Computed values

Formula  Space group  Case  Method  Remark  Result  expt.
Li31GdPO8Cl15  No. 99  -  r2SCAN  the magnetic order is undecided  largest site-resolved magnetic moment 6.84 Bohr magnetons; magnetization 0.11 T; energy change from FM to the most stable non-FM ordering 0.0 meV per magnetic atom  -
Be2BPN4  Pc  (100) surface  r2SCAN  may be polar  surface energy per unit area 2.67 J/m2  -
Mn3Pt5  No. 65  -  r2SCAN  -  mean atomic volume 14.8 A^3/atom  -
K2TlIn9Ga6O24  No. 164  -  r2SCAN  -  bulk modulus 156 GPa  -
Rb2CuVTe2Se2  Fdd2  -  r²SCAN+rVV10  -  shear modulus 5 GPa; E-modulus 15 GPa  -
Ba3HfO5  No. 140  -  r2SCAN  -  shear modulus 34 GPa; E-modulus 86 GPa  -
CuMg2N2  No. 139  -  r²SCAN+rVV10  -  theoretical density 4.14 g/cc; energy relative to the most stable decomposition products 153 meV/atom; energy of cohesion 3.97 eV atom⁻¹; N(E_F) 0.36 per eV per atom  -
IrPO4  No. 63  -  HSE06  -  calculated band gap 2.83 eV  -
CsSrPt4Sn4  No. 123  -  r²SCAN+rVV10  -  enthalpy of formation -0.57 eV atom⁻¹  -
Cd2TeSe  No. 122  -  HSE06 with spin-orbit coupling  -  minimum direct gap minus fundamental gap from HSE06 with spin-orbit coupling 0.00 eV; spin–orbit lowering of the HSE06 gap E_g 0.21 eV  -
Sr9Bi2Te6  No. 162  -  r²SCAN+rVV10  -  mean atomic volume 40.4 A^3/atom  -
ScHf2Ti6N9  No. 162  -  r2SCAN  -  magnetic moment per atom 0.00 μ_B/atom  -
TlIn7Ga16N24  Pm  (13-1) surface  r2SCAN  -  surface energy per unit area 1.68 J/m2  -
Tl3Sb3O11  R-3  (01-12) surface  r2SCAN  may be polar  surface energy per unit area 0.81 J/m2  -
LiSbS2  No. 62  -  HSE06  -  calculated E_g^dir 2.34 eV; calculated E_g (with SOC) 2.31 eV; theoretical density 3.61 g/cc; energy relative to the most stable decomposition products -13 meV/atom  -
CsTi3SnBi3  No. 166  -  r²SCAN+rVV10  -  enthalpy of formation -0.41 eV atom⁻¹  -
Hf3In2N2  R-3m  (0001) surface  r2SCAN  -  WF 3.97 eV  -
MnPd5Cd4  P4/mmm  -  r2SCAN  -  mean atomic volume 16.5 A^3/atom  -
Sr2PtO4  No. 142  -  r2SCAN  -  theoretical density 7.34 g/cc; energy relative to the most stable decomposition products 12 meV/atom; energy of cohesion 5.06 eV atom⁻¹  -
CsPt8Si8  No. 83  helium interstitial (He_i)  r2SCAN  -  He–host binding energy for a single guest atom -0.15 eV; effective volume of one added helium atom 1.1 Å³; change in the cell's net magnetic moment due to a single helium interstitial 0.00 Bohr magnetons  -
Na8SrZnW2N8  No. 5  -  HSE06  -  magnetic moment per atom 0.00 μ_B/atom  -
Ca2Sb  No. 139  -  r2SCAN  -  mean atomic volume 31.6 A^3/atom  Ca2Sb (I4mm): volume = 30.04 Å³/atom (diffraction)
wurtzite-stannite Cu2CdGeS4  Pmn21  -  HSE06  -  calculated band gap 1.67 eV  band gap = 2.05 eV (orthorhombic)
RuSn  P213  -  r²SCANh  -  calculated E_g^dir 0.55 eV; theoretical density 10.77 g/cc; energy relative to the most stable decomposition products 66 meV/atom  -